[PET-OMAD-S (machine-learned potential)] rock-salt CaO (space group Fm-3m), +1.5% shear strain between [110] and [001]: energy relative to the unstrained cell = 0.699 meV/atom, shear stress = 1.104 GPa
[LDA] InGaB2P3Sb (space group Cm): density of states within about 0.2 eV of the Fermi level = 0.176 states/eV per atom
[optB88-vdW] TaMoCuPt (space group Pmmm): volume = 15.3 Å³/atom
[HSE06] CaPdAlSi₂ (space group I-4m2), biaxial ε_∥ = +2.4%, (100) plane: lowest optical phonon at the zone centre (negative if imaginary) = 73.47 cm⁻¹
[HSEsol] Rb₂SnZn₂Te₄ (space group C2/m) (remark: doubtful): mean electron mass = 0.38 m_e
[r2SCAN] MgCa₂F₆ (space group P-31m), +1.5% axial strain in the [0001] direction: volume = 13.5 Å³/atom
[HSE06] CGe8Si3 (space group P3m1): energy of formation = 0.28 eV/atom
[HSE06] Hg₃NI₃ (space group Pm): calculated band gap = 0.73 eV
[SevenNet-0 (machine-learned potential)] SrO (space group P42/mnm) (remark: without LO-TO splitting): top optical phonon = 406 cm-1; vs measured: SrO (Fm-3m): highest zone-centre phonon = 224 cm⁻¹
[HISS] Ta2NbC3 (space group Amm2): calculated band gap = 0.00 eV
[LDA] WPdNi (space group Cmcm): volume = 13.0 Å³/atom
[r2SCAN] Mg₂ZnCd₃Se₃Te₃ (space group Cm): calculated smallest direct gap = 1.176 eV
[SCAN+rVV10] NiWO4 (space group P2/c), -0.75% biaxial strain in the (010) plane (remark: not the ground state): net moment = 0.33 μB/atom
[PBEsol] TaAu (space group Pmmn): bulk modulus = 217 GPa
[r²SCAN+D3(BJ)] silver(II) hexafluoroantimonate (space group P-1): density of states within about 0.4 eV of the Fermi level = 0.209 states/eV per atom
[r²SCAN+D3(BJ)-ATM] Lu₂ZnTiO₆ (space group R-3): energy of formation = -3.21 eV/atom
[PET-OMat-S (machine-learned potential)] Mn2FeIn (space group F-43m) (remark: not the ground state; without LO-TO splitting): top optical phonon = 251 cm-1
[DSH] MgCd₃S₂Se₂ (space group R3m), biaxial ε_∥ = +2%, (0001) plane: calculated band gap = 1.35 eV
[rev-vdW-DF2] TaTe2H (space group R3m): shear modulus (Hill average) = 29.26 GPa, Young's modulus (Hill average) = 71.42 GPa, elastic constant C11 = 153.8 GPa, elastic constant C12 = 38.81 GPa, elastic constant C13 = 11.32 GPa
[HSE06] YCoSi (space group P4/nmm) (remark: doubtful: it relaxed to a cell whose proportions differ from the given one's by over 8%; without LO-TO splitting): top optical phonon = 318 cm-1
[HSE06+D3] YPSe₄ (space group P-1), external pressure of 1 GPa: volume = 26.2 Å³/atom
[HISS] Ga₂AlPSb₂ (space group P3m1): shear modulus (Hill average) = 41.90 GPa, Young's modulus (Hill average) = 104.1 GPa, elastic constant C11 = 126.0 GPa, elastic constant C12 = 36.78 GPa, elastic constant C13 = 33.57 GPa, elastic constant C33 = 145.9 GPa
[r2SCAN] Al₂BAs₃ (space group P3m1), (0001)-plane biaxial strain: +3%, cell clamped out of plane: calculated band gap = 0.45 eV
[r²SCAN-L] SrMg₂Sn₂ (space group I4/mmm): energy of formation = -0.47 eV/atom
[r2SCAN] trigonal magnesium antimonide, uniaxial strain ∥ [0001]: +1.5%, transverse dimensions constant: mean distance to the nearest neighbour = 2.886 Å, shortest distance from Sb to its first shell of neighbours = 2.825 Å, longest distance from Sb to its first shell of neighbours = 3.130 Å
[r2SCAN] Cs₂Li₂ZrSe₄ (space group C222): volume = 32.4 Å³/atom
[SCAN] LaScNiCu (space group Amm2), lattice fixed to that of LaYNiCu: calculated band gap = 0.00 eV
[PBEsol] Si₆C₄SnGe (space group Cm): longitudinal speed of sound in a polycrystal = 6.766 km/s, transverse speed of sound in a polycrystal = 3.633 km/s, elastic Debye temperature = 494.5 K
[r2SCAN] KSr₂O₆I (space group R-3), biaxial ε_∥ = +0.75%, (11-20) plane (remark: without LO-TO splitting): top optical phonon = 711 cm-1
[r²SCAN+SOC] Zr2GaC (space group P63/mmc): density of states within about 0.2 eV of the Fermi level = 0.320 states/eV per atom
[HSE03] AgGa (space group P-6m2): density of states within about 0.2 eV of the Fermi level = 0.220 states/eV per atom, mean Fermi velocity = 12.95 10⁵ m/s
[PBEsol] PtNiCuAl₃ (space group P3m1), -1.2% axial strain in the [1-100] direction: electron-phonon coupling constant λ = 0.346, electrons' mean free path at 300 K = 15.07 nm